With HSE06, we obtain for TiPt4Al3 [P4/mmm] a heat of formation of -1.10 eV per atom.
Calculations on rutile SnO2 [P42/mnm] (+1.5% biaxial strain in the (100) plane) with ωB97X yield a theoretical minimum vertical band gap of 7.626 eV. When SnO2 (P42/mnm) is measured, the band gap is 3.6 eV (n-type).
With r²SCAN+rVV10, we obtain for V3PtS3Se5 [P3m1] a heat of formation of -0.79 eV per atom.
With PBEsol, we obtain for chalcopyrite magnesium silicon nitride a B_0 of 180 GPa. Measurements on MgSiN2 (Pna21) find a bulk modulus of 184 GPa (powder).